{"compound": "monoclinic Au2HfS3", "space_group": "Pm, #6", "method": "r2SCAN+rVV10", "formation energy [eV/atom]": -0.89}
{"compound": "(210) NaCl-type tin telluride surface", "method": "r2SCAN+rVV10", "surface energy [J/m²]": 0.39}
{"compound": "orthorhombic Ta5B3", "space_group": "Cmcm, #63", "method": "r²SCAN", "total magnetic moment per atom [μB/atom]": 0.00}
{"compound": "orthorhombic lithium ozonide", "space_group": "Imm2, #44", "measured": "volume 9.78 Å³/atom (diffraction)", "method": "r²SCAN", "volume [Å^3/atom]": 9.8}
{"compound": "(201) tetragonal LuCo4Ge2 surface", "space_group": "P4_2/mnm, #136", "method": "r²SCAN", "surface energy [J/m²]": 1.77}
{"compound": "triclinic Na4WSe4S", "space_group": "P-1, #2", "method": "r²SCAN", "calculated Eg^dir [eV]": 0.86}
{"compound": "orthorhombic Sr2YO3", "space_group": "Immm, #71", "method": "r²SCAN", "formation energy [eV/atom]": -2.92}
{"compound": "monoclinic Al2NbO5", "space_group": "P2_1/c, #14", "method": "r²SCAN", "mass per unit volume [g/cm^3]": 4.95, "formation energy with respect to competing phases [meV per atom]": 87, "energy of cohesion [eV/atom]": 6.51}
{"compound": "Hf2Mn3Al", "space_group": "R-3m", "system": "(02-21) surface", "method": "r²SCAN", "WF [eV]": 4.21}
{"compound": "(0001) hexagonal CrNb4Se8 surface", "space_group": "P6_3/mmc, #194", "method": "r2SCAN+rVV10", "surface energy [J/m²]": 0.70}
{"compound": "monoclinic Cu2Zn2O3", "space_group": "Pc, #7", "method": "r²SCAN", "volume [Å^3/atom]": 12.1}
{"compound": "monoclinic SnSe7", "space_group": "C2, #5", "method": "r2SCAN+rVV10", "mass per unit volume [g/cm^3]": 4.55, "formation energy with respect to competing phases [meV per atom]": 119, "energy of cohesion [eV/atom]": 2.85}
{"compound": "HfTaMoSe6", "space_group": "P63/m", "method": "r2SCAN+rVV10", "formation energy [eV/atom]": -0.95}
{"compound": "tetragonal YFe2Ge2", "space_group": "I4/mmm, #139", "method": "PBEsol", "total magnetic moment per atom [μB/atom]": 0.00}
{"compound": "tetragonal Sc2WFeOs4B2", "space_group": "P4/mbm, #127", "method": "r²SCAN", "remark": "the magnetic order is undecided", "maximum magnetic moment on an individual atom [μB]": 2.11, "saturation magnetisation μ_0M_s [T]": 0.00, "absolute value of the spin polarization at EF [%]": 0.00, "energy of the lowest non-ferromagnetic order relative to the ferromagnetic state [meV per magnetic atom]": -1}
{"compound": "orthorhombic NiAl5O6(OH)6", "space_group": "Pmn2_1, #31", "method": "r2SCAN+U", "volume [Å^3/atom]": 7.4}
{"compound": "hexagonal Cr4AlC3", "space_group": "P6_3/mmc, #194", "method": "r²SCAN", "volume [Å^3/atom]": 10.2}
{"compound": "hexagonal Zn3GeO5", "space_group": "P6_3/mmc, #194", "method": "r²SCAN", "formation energy [eV/atom]": -1.51}
{"compound": "triclinic KP3I4", "space_group": "P-1, #2", "method": "diffusion Monte Carlo on cohesion (with LDA's fixed nodes, against r2SCAN+rVV10)", "diffusion Monte Carlo correction to the cohesive energy [eV/atom]": -0.17}
{"compound": "rhombohedral ZrTaMn4", "space_group": "R3m, #160", "method": "r²SCAN", "maximum magnetic moment on an individual atom [μB]": 3.03, "saturation magnetisation μ_0M_s [T]": 0.58, "absolute value of the spin polarization at EF [%]": 21}
{"compound": "cubic TiMnFeAl", "space_group": "F-43m, #216", "system": "double counting: fixed, bands: r2scan, kelvin: 600", "method": "r2SCAN+DMFT at 600 K with a fixed double counting, paramagnetic", "PM-state E_gap (DMFT) [eV]": 0.0, "maximum persistent local magnetic moment along one axis in the paramagnetic state (DMFT) [μB]": 1.74, "highest DMFT-calculated instantaneous local moment along the quantization axis [μB]": 2.44}
{"compound": "rhombohedral magnesium tellurite", "space_group": "R-3, #148", "method": "r2SCAN+rVV10", "G [GPa]": 29, "Young's modulus E [GPa]": 69}
{"compound": "BaV4O6", "space_group": "P4/mmm", "method": "r²SCAN", "bulk modulus [GPa]": 186}
{"compound": "(111) cubic Hf9Zn7 surface", "space_group": "Pm-3m, #221", "method": "r²SCAN", "surface energy [J/m²]": 2.00}